Simulation summary

ordered Hf₀.₇₅Ti₀.₂₅C (112̄0) (R3̄m) (6.4 Å film) was studied in DFT (PBE), where its work function φ equals 3.3 eV.
beta-Li₃PO₄ was studied in LAK (remark: doubtful: it includes the strain energy of another functional's geometry), where its ΔH_f equals -2.7 eV per atom. As measured, it has a formation enthalpy of -2096 kJ/mol (powder, 298.15 K, evaluated thermochemical data).